Computed values

| crystal | space group | case | functional | remark | result | experiment |
|---|---|---|---|---|---|---|
| AlGaN3Sc | P3m1 | +1.5% biaxial strain in the (0001) plane, other dimensions held | PBEsol | - | strain energy Es 7.406 meV/atom; average in-plane stress (tensile positive) 8.427 GPa | - |
| AlO4W | Cmmm | -3% uniaxial strain along [001] | r²SCAN | - | frequency of the lowest Γ-point optical mode (negative values denote imaginary frequencies) 152.8 1/cm | - |
| CoGe2 | I4/mcm | - | r²SCAN | - | lattice constant a 5.708 Å; c 5.035 Å; theoretical density 8.268 g/cc; mean distance to the closest neighbouring atom 2.488 Å; d_min(Co–any atom) 2.488 Å | CoGe2 (face-centered orthorhombic): density 7.5 g/cm³ |
| Ni2Pt7 | P-31m | - | optB86b-vdW | - | DOS near EF (about ±0.2 eV) 1.639 states/eV per atom; spin polarization near EF -40.26 %; maximum local spin moment 0.856 μ_B | - |
| Ge2LaRhZn | I-4m2 | - | HSE06 | doubtful: it includes the strain energy of another functional's geometry | formation energy -0.8 eV/atom | - |
| Al3GaN5Sc | P1 | - | PET-MAD-S 1.6 (machine-learned potential) | - | Voigt–Reuss–Hill shear modulus 99.33 GPa; E_VRH 252.9 GPa; maximum phonon frequency at Γ (simulation cell) 718.1 1/cm; ΔE_mix vs. I-4 GaAl4N5 and I-4 GaSc4N5 33.33 meV/atom; ν_VRH 0.273; polycrystalline P-wave velocity 9.051 km s⁻¹ | - |
| Sr2HfZrP4 | P2/m | - | MACE-MPA-0 (machine-learned potential) | - | frequency of the lowest Γ-point optical mode (negative values denote imaginary frequencies) 84.98 1/cm | - |
| As3B3GaP | Cm | - | SCAN+rVV10 | - | directional harmonic mean hole mass ⟨1/mh*⟩⁻¹ 0.235 m_0 | - |
| NaCl-type SeSn | - | - | HSE06 | - | volume 27 A^3/atom | volume 27.27 Å³/atom (diffraction) |
| AgLiSe | F-43m | - | r²SCAN | - | lattice constant a 6.216 Å; theoretical density 5.358 g/cc; mean distance to the closest neighbouring atom 2.692 Å | - |
| ZrTe | P4/nmm | -2.4% biaxial strain in the (001) plane | LDA | - | frequency of the lowest Γ-point optical mode (negative values denote imaginary frequencies) 78.59 1/cm | - |
| Br6CsRbSn2 | R32 | - | PBEsol | - | me* 0.23 m_0 | - |
| HfNi2Si2 | I4/mmm | +1% uniaxial strain along [001] | PBEsol | - | c-axis resistivity scaling figure of merit (ρ0λ) 7.098 10⁻¹⁶ Ω m²; strain energy Es 0.673 meV/atom; tension-positive uniaxial stress 1.697 GPa | - |
| Cr2Ru | Fd-3m | - | N12 | - | DOS near EF (about ±0.4 eV) 0.873 states/eV per atom | - |
| AuGeSb | P3m1 | - | r²SCAN | - | DOS near EF (about ±0.2 eV) 0.426 states/eV per atom; average Fermi velocity 11.89 10⁵ m/s | - |
| Ag6InSn | Fm-3m | - | PET-OMat-S (machine-learned potential) | - | frequency of the lowest Γ-point optical mode (negative values denote imaginary frequencies) 52.90 1/cm | - |